PBEsol gives ScLiGaAl in Pmmm a frequency of the lowest Γ-point optical mode (negative values denote imaginary frequencies) of 139.4 cm-1.
r2SCAN predicts that Nb3Pd2 in I4/mmm (+1.5% biaxial strain in the (001) plane) has a strain perpendicular to the (001) plane of -1.152 %.
rMS-RPBEl gives TiAg in P$\bar{3}$m1, trigonal (superlattice period 2 + 2) an atomic volume of 17.4 A^3/atom. When TiAg (P4/mmm) is measured, the volume is 17.17 Å³/atom (diffraction).
r2SCAN predicts that CaScCu$_{2}$Pb$_{2}$ in P$\bar{3}$m1, trigonal ((0001) biaxial strain, ε = +1%) (remark: without LO-TO splitting) has a highest optical phonon frequency at Γ of 209 cm-1.
PBEsol predicts that MnCo2Sn3 in Cmmm (remark: without LO-TO splitting) has a highest optical phonon frequency at Γ of 271 cm-1.
PBEsol predicts that ScIn$_{2}$N$_{3}$ in P$\bar{3}$m1, trigonal ((0001) biaxial strain, ε = -2.25%) (remark: doubtful) has a relative permittivity ε$_{r}$ (electronic contribution, averaged over directions) of 9.310 and a zero-frequency electronic refractive index (directional average) of 3.051.
MS2 gives NbCo$_{2}$Cu in P4/mmm, tetragonal (remark: doubtful: it includes the strain energy of another functional's geometry) a heat of formation of -0.07 eV atom⁻¹.
r2SCAN gives In2GaNSb2 in P-4m2 a frequency of the lowest Γ-point optical mode (negative values denote imaginary frequencies) of 27.58 cm-1.
mBEEF predicts that RhCu$_{3}$ in P$\bar{6}$m2, hexagonal has an average DOS within approximately ±0.2 eV of the Fermi level of 0.680 states/eV per atom and an average band velocity magnitude at E$_{F}$ of 4.612 10⁵ m/s.
r2SCAN predicts that ordered Zn$_{0.75}$Cd$_{0.25}$Se in P$\bar{4}$3m, cubic has a ZnSe–CdSe mixing energy (F$\bar{4}$3m endmembers as reference) of 14.39 meV atom⁻¹.
LDA gives Sc$_{3}$Au$_{2}$Cu in P4/mmm, tetragonal a heat of formation of -0.65 eV atom⁻¹.
PET-MAD-S 1.6 (machine-learned potential) predicts that ordered Mo$_{0.25}$W$_{0.75}$O$_{3}$ in Pm, monoclinic (remark: without LO-TO splitting) has a highest optical phonon frequency at Γ of 1018 cm-1.
PBEsol gives Pt8AgAu in P2/m (remark: without LO-TO splitting) a highest optical phonon frequency at Γ of 209 cm-1.
LDA gives ZrTiAu in I4mm, tetragonal a K$_{0}$ of 154 GPa.
optB86b-vdW gives 3R-MoSe$_{2}$ an atomic volume of 20.5 A^3/atom.
PBEsol predicts that Rb$_{2}$LiAlF$_{6}$ in Fm$\bar{3}$m, cubic has a frequency of the lowest Γ-point optical mode (negative values denote imaginary frequencies) of 110.1 cm-1, a relative permittivity ε$_{r}$ (electronic contribution, averaged over directions) of 2.215, a zero-frequency electronic refractive index (directional average) of 1.488 and an extraordinary minus ordinary refractive index of 0.000.
PBEsol predicts that ZrMoSi2 in P21/m (remark: without LO-TO splitting) has a highest optical phonon frequency at Γ of 438 cm-1.
PET-MAD-S 1.6 (machine-learned potential) predicts that Ba$_{2}$LuPO$_{6}$ in Fm$\bar{3}$m, cubic ((001) biaxial strain, ε = -0.8%) (remark: without LO-TO splitting) has a highest optical phonon frequency at Γ of 770 cm-1.
HSE06 predicts that KCdBiCl6 in P312 (remark: doubtful) has a reciprocal of the direction-averaged inverse hole effective mass of 6.599 mₑ.
r2SCAN+D3(BJ) predicts that TiAs$_{2}$S$_{6}$ in R3, rhombohedral ((0001) biaxial strain, ε = +1.5%) has a frequency of the lowest Γ-point optical mode (negative values denote imaginary frequencies) of 99.96 cm-1.
PBEsol gives Mg$_{3}$Er in Fm$\bar{3}$m, cubic a calculated electronic band gap of 0.00 eV.
WC predicts that TaZnAl$_{2}$ in I$\bar{4}$m2, tetragonal has a heat of formation of -0.20 eV atom⁻¹.
HSE06 gives SrAg$_{5}$ in F$\bar{4}$3m, cubic (P = 1 GPa) (remark: doubtful) an average DOS within approximately ±0.2 eV of the Fermi level of 0.400 states/eV per atom.
BEEF-vdW predicts that RbCdYF$_{6}$ in P312, trigonal (remark: without LO-TO splitting) has a highest optical phonon frequency at Γ of 426 cm-1.
PBEsol predicts that Ca$_{2}$Pd$_{3}$Ga in R$\bar{3}$m, rhombohedral has a bulk resistivity at room temperature of 14.0 μΩ·cm.
MACE-MPA-0+D3(BJ) (machine-learned potential) gives PbAl$_{2}$HfSe$_{6}$ in R$\bar{3}$, rhombohedral an atomic volume of 26.2 A^3/atom.
PET-OMAD-S (machine-learned potential) predicts that V4C3O in Cmmm has an atomic volume of 8.8 A^3/atom.
HSE12 predicts that BiSbIn2O6 in Pmn21 has an effective mass of electrons of 0.64 mₑ.
PBEsol gives Ga3AlNAs3 in Cm a theoretical density of 5.106 g/cc, an avg. NN distance r$_{NN}$ of 2.189 angstrom, a lattice parameter along the a axis of 12.56 angstrom, a b-axis length of 3.815 angstrom, a unit-cell edge length c of 6.561 angstrom and a conventional unit cell angle β of 100.6 °.
r2SCAN gives SrCaAu2Ga2 in P-3m1 (-1.5% uniaxial strain along [1-100]) a frequency of the lowest Γ-point optical mode (negative values denote imaginary frequencies) of 59.05 cm-1.
r2SCAN+D3(BJ) gives BN in F$\bar{4}$3m, cubic (-1% strain applied along the [001] axis) (remark: without LO-TO splitting) a highest optical phonon frequency at Γ of 1066 cm-1. Measurements on unstrained BN (zinc blende (cubic), F-43m) find a highest zone-centre phonon of 1056 cm⁻¹ (Raman scattering).
r2SCAN gives Zn$_{2}$Hg$_{4}$Se$_{5}$Te in P3m1, trigonal a lattice parameter along the a axis of 4.275 angstrom, a unit-cell edge length c of 21.36 angstrom, a theoretical density of 7.152 g/cc, an avg. NN distance r$_{NN}$ of 2.593 angstrom, a distance from tellurium to the closest atom in its first coordination shell of 2.656 angstrom and a maximum first-shell bond length around tellurium of 2.779 angstrom.